Computed values

CaLa2Zn in P4/mmm by DFT-PBEsol (remark: without LO-TO splitting) -> highest phonon wavenumber at q = 0 (without LO–TO splitting) 143 cm-1
IrCu2 in C2/m by DFT-PBEsol -> bulk modulus B0 227 GPa
tantalum monoxide (TaO) in P4/nmm, No. 129, +2.4% [001] uniaxial strain by AM05 -> cell volume per atom 11.4 Å3/atom; vs observed: unstrained TaO (Fm-3m): volume 10.81 Å³/atom (diffraction)
Sc4Sb2AsTe in Cmmm, No. 65, at the lattice parameters of Sc4Bi2AsTe by HISS (remark: without LO-TO splitting) -> highest phonon wavenumber at q = 0 (without LO–TO splitting) 257 cm-1